We ran DFT (LDA) on substitutional O on the N site (next to 2 Hf and 4 Sc) in HfSc3N4 (hafnium scandium nitride) (Pm-3m) (site fraction 1/16) and found that its density of states within about 0.4 eV of the Fermi level is 0.158 states/eV per atom. We ran rev-vdW-DF2 on In2ClBr (Amm2) and found that its lattice constant a is 4.563 Å, its lattice constant b is 4.419 Å, its lattice constant c is 12.21 Å, its density is 4.653 g/cm³, its mean distance to the nearest neighbour is 2.944 Å and its mean spacing of the layers is 6.106 Å. We ran DFT (r2SCAN) on ordered WGe0.25Si1.75 (Amm2) and found that its density of states within about 0.4 eV of the Fermi level is 0.111 states/eV per atom. When ScBN2 (100) (C2/m) (slab thickness = 10.1 Å) is calculated with DFT-PBE, the work function is 4.7 eV. We ran HSEsol on anatase-type stannic oxide and found that its calculated widest gap near the Fermi level is 3.100 eV and its calculated gap between filled and empty levels is 3.100 eV. As measured, SnO2 (tetragonal, P42/mnm) has a band gap of 3.6 eV. When HfTi2N3 (hafnium titanium nitride) (I4/mmm) is calculated with DFT (LDA), the density of states within about 0.4 eV of the Fermi level is 0.369 states/eV per atom. We ran HSE06@PBE on PbI2 (lead diiodide) (P6_3mc) and found that its calculated band gap is 2.8 eV. In the lab, it shows a band gap of 2.56 eV (4-layer polytype, 4.2 K). When ordered InSb0.5P0.5 (P-4m2) is calculated with hybrid DFT (HSE06) (remark: doubtful: it includes the strain energy of another functional's geometry), the energy of mixing from InP and InSb in the F-43m structure is 52.36 meV/atom. We ran DFT-PBEsol on wurtzite cadmium(II) selenide (10-10) (P6_3mc) (slab thickness = 11.2 Å) and found that its mean distance to the nearest neighbour is 2.590 Å, its distance between the film's outermost nuclei is 9.236 Å and its shortest distance between two atoms is 2.526 Å. When ordered Si0.5Sn0.5 (Pmm2) is calculated with DFT-PBE, the lattice constant a is 4.260 Å, the lattice constant b is 4.298 Å, the lattice constant c is 12.16 Å, the density is 4.379 g/cm³, the mean distance to the nearest neighbour is 2.582 Å and the shortest distance between two atoms other than H is 2.466 Å. We ran HSE06@PBE on a 2D form of ordered W0.5Mo0.5Te2 (Pmma) (N = 3 layers) and found that its calculated smallest direct gap is 1.405 eV. When ordered MgSi0.5Ge0.5N2 (Pc) is calculated with PET-OMat-S (machine-learned potential), the shear modulus (Hill average) is 94.59 GPa, the Young's modulus (Hill average) is 236.2 GPa, the highest zone-centre vibration of the computed cell is 853.2 cm⁻¹, the energy of mixing from MgGeN2 and MgSiN2 in the Pna21 structure is 2.953 meV/atom, the Poisson's ratio (Hill average) is 0.248 and the longitudinal speed of sound in a polycrystal is 8.715 km/s. We ran PW91 on N substituting for C (next to 3 Hf and 3 Ti) in Hf2TiC3 (P-3m1) (1 in 12) (remark: doubtful: it includes the strain energy of another functional's geometry) and found that its substitution energy is -2.0 eV. We ran SevenNet-0 (machine-learned potential) on NbSb3O10 (Cm) and found that its shear modulus (Hill average) is 26.34 GPa, its Young's modulus (Hill average) is 72.50 GPa, its highest zone-centre vibration of the computed cell is 800.6 cm⁻¹, its energy of mixing from Sb2O5 and Nb2O5 in the Cmcm structure is 11.67 meV/atom, its Poisson's ratio (Hill average) is 0.377 and its longitudinal speed of sound in a polycrystal is 5.123 km/s. We ran DFT-PBE on the (100) surface of Nb-Mo compound NbMo (Cmmm) (slab thickness = 11.3 Å) and found that its work function is 3.8 eV. We ran DFT-PBEsol on substitutional Ga on the Cd site in spinel cadmium aluminum oxide (site fraction 1/8) (remark: doubtful) and found that its net spin moment of the cell is 0.002 μB and its largest spin moment on one atom is 0.000 μB. When BaS2 (barium disulfide) (C2/c) is calculated with MS2 (remark: doubtful: it includes the strain energy of another functional's geometry), the energy of formation is -1.6 eV/atom. When In2Al2As3N (P3m1) is calculated with PET-OMat-S (machine-learned potential), the volume is 23 Å³/atom. We ran DFT-PBEsol on the (11-20) surface of NaCrSe2 (sodium chromium selenide) (R-3m) (slab thickness = 5.6 Å) and found that its net moment is 0.8 μB/atom. We ran rSCAN on Bi2SnGeO7 (Imma) and found that its hole mass (harmonic mean over directions) is 1.818 m_e. We ran DFT-PBEsol on the Lu-Pd-Pb compound Lu2Pd2Pb (P4/mbm) and found that its density of states within about 0.2 eV of the Fermi level is 0.537 states/eV per atom. We ran DFT-PBE on ordered ReS1.5Se0.5 (P3m1) and found that its density of states within about 0.4 eV of the Fermi level is 0.730 states/eV per atom. When rutile rhodium(IV) oxide (110) (slab thickness = 9.5 Å) is calculated with DFT (r2SCAN), the surface energy is 1.5 J/m2. When the neutral Hf vacancy in ordered Hf0.5Zr0.5C (R-3m) (+1% biaxial strain in the (0001) plane (cubic {111}), 32-atom supercell) is calculated with optB88-vdW, the density of states within about 0.4 eV of the Fermi level is 0.293 states/eV per atom. We ran DFT-PBE on the (11-20) surface of VNbC2 (vanadium niobium carbide) (P-6m2) (slab thickness = 8.8 Å) and found that its calculated band gap is 0.0 eV. When substitutional S on the N site (site 5 of 6) in AlBN2 (Cm) (site fraction 1/18) is calculated with rev-vdW-DF2 (remark: doubtful), the net spin moment of the cell is 0.404 μB and the largest spin moment on one atom is 0.037 μB. When ordered Al2Zr0.5Ti0.5O5 (Amm2) is calculated with DFT-PBEsol, the energy of formation is -3.1 eV/atom. We ran DFT (r2SCAN) on Ge substituting for Pb in rock-salt PbSe (Fm-3m) (1 in 16) and found that its lattice constant a is 6.169 Å, its mean distance from the doped site to its 6 nearest neighbours is 3.021 Å and its change in volume per atom is -0.449 %. We ran DFT-PBEsol on the (100) surface of SrAg2Si2 (strontium silver silicide) (I4/mmm) (slab thickness = 6.5 Å) (remark: doubtful: it includes the strain energy of another functional's geometry) and found that its surface energy is 1.2 J/m2. When diamond cubic Si (Fd-3m) is calculated with RPBE, the calculated band gap is 0.7 eV. Experimentally, it has a band gap of 1.12 eV (adamantine, 300 K). When Nb4C3N2 (C2/m) is calculated with PET-OMat-S (machine-learned potential), the shear modulus (Hill average) is 95.27 GPa, the Young's modulus (Hill average) is 235.5 GPa, the highest zone-centre vibration of the computed cell is 818.6 cm⁻¹, the Poisson's ratio (Hill average) is 0.236, the longitudinal speed of sound in a polycrystal is 6.575 km/s and the transverse speed of sound in a polycrystal is 3.866 km/s. We ran DFT-PBEsol on ordered Sc2Mg0.5Zn0.5S4 (F-43m) (remark: doubtful) and found that its mean electronic relative permittivity is 7.268.